We ran OFR2 on tantalum disilicide (TaSi₂) (Cmcm, no. 63) and found that its average volume per atom is 14.9 Å3/atom. Experimentally, TaSi2 (P6422) has a volume of 14.47 Å³/atom (diffraction). When WSn2O6 (P42/mnm) is calculated with PBEsol (remark: doubtful: two programs disagree under PBEsol), the R(589 nm) is 25.61 %. We ran r2SCAN on Ti5Cu3 (P4/mmm) and found that its K0 is 135 GPa. When MnAg₂Ga (P4/mmm, no. 123) is calculated with LDA, the computed band gap Eg is 0.00 eV. When Sr₂Au₄AgSn₃ (P-4m2, no. 115) (+1% (001) biaxial strain) is calculated with r2SCAN, the lattice constant a is 4.778 Å, the unit-cell edge length c is 10.87 Å, the density is 9.555 g/cm³, the avg. NN distance rNN is 2.885 Å, the shortest Ag–neighbor distance in the first coordination shell is 2.755 Å and the d_max from Ag to its first coordination shell is 2.755 Å. We ran r2SCAN on Ba₄AgAu₂Bi (R3m, no. 160) (ordered, space group R3m, 25% unlike pairs) and found that its density is 7.458 g/cm³, its avg. NN distance rNN is 3.436 Å, its lattice constant a is 5.729 Å and its unit-cell edge length c is 59.23 Å. We ran HSE06@PBE on SnSi₂O₆ (C222, no. 21) ((001)-plane biaxial strain: +2.4%, cell clamped out of plane) and found that its computed band gap Eg is 5.04 eV. When Sc₆C₂N (C2/m, no. 12) is calculated with rSCAN, the D(E) averaged from about 0.2 eV below to about 0.2 eV above EF is 0.471 states/eV per atom. We ran HISS on C₅H₅BrClN (Pca2₁, no. 29) (under 1.5 GPa pressure) (remark: doubtful) and found that its direction-averaged hole mass mh (harmonic mean) is 3.450 m_0. We ran PET-OMat-S (machine-learned potential) on cubic perovskite barium titanate (under 8 GPa pressure) and found that its average volume per atom is 12.5 Å3/atom. When BaTiO3 (Pm-3m) at ambient pressure is measured, the volume is 12.86 Å³/atom (diffraction). When YZrSbO6 (P312) is calculated with SevenNet-l3i5 (machine-learned potential), the K0 is 136 GPa. When Ga5P2AsSb2 (I-4m2) (-2% biaxial strain in the (001) plane) is calculated with HSE06, the computed band gap Eg is 1.08 eV. We ran PET-OMat-S (machine-learned potential) on NiAgIr₃ (Cm, no. 8) and found that its average volume per atom is 14.4 Å3/atom. When La₄NiPdN₄ (Cmmm, no. 65) (+3.6% (001) biaxial strain) is calculated with r2SCAN, the lattice constant a is 5.483 Å, the b is 12.94 Å, the unit-cell edge length c is 5.165 Å, the density is 7.039 g/cm³, the avg. NN distance rNN is 2.222 Å and the shortest Pd–neighbor distance in the first coordination shell is 2.141 Å. We ran TM on Au₈Mg₃ (C2/m, no. 12) (remark: doubtful: it includes the strain energy of another functional's geometry) and found that its E_f is -0.36 eV/atom. When ScInSe2O8 (P-3m1) is calculated with DD-RSH-CAM, the computed band gap Eg is 5.44 eV. We ran vdW-DF2 on ordered Sn₀.₂₅Ge₀.₆₂₅Si₀.₁₂₅ (Pmm2, no. 25) and found that its computed band gap Eg is 0.00 eV. We ran AM05 on MnRu₃Ga₄ (P4/mmm, no. 123) and found that its D(E) averaged from about 0.2 eV below to about 0.2 eV above EF is 0.714 states/eV per atom, its spin polarization near the Fermi level is -5.13 % and its highest spin moment of any atom is 2.476 Bohr magnetons. We ran v2-sregTM on As₂S₂Se (R3m, no. 160) and found that its computed band gap Eg is 0.70 eV. In the lab, As2S2Se (amorphous) shows an optical gap of 2.1 eV. We ran SevenNet-0 (machine-learned potential) on Zn₂Ti₂SnO₈ (C2/m, no. 12) and found that its K0 is 125 GPa. We ran HSE06 on LuAuPd₄ (F-43m, no. 216) and found that its average volume per atom is 17.1 Å3/atom. We ran PBEsol on MnFe₂MgN (P4/mmm, no. 123) (+2% (001) biaxial strain) and found that its strain-induced change in total energy is 9.661 meV atom⁻¹ and its average in-plane stress (tensile positive) is 6.723 GPa. When MnRh₅Cu₂ (I4/mmm, no. 139) (-0.8% (100) biaxial strain) is calculated with PBEsol+DMFT, the largest lasting magnetic moment of any d shell in the paramagnetic regime is 3.185 Bohr magnetons and the max. instantaneous d moment is 3.483 Bohr magnetons. When Mg4CdBeS6 (P2/m) is calculated with r2SCAN, the average electron effective mass is 0.33 m_0.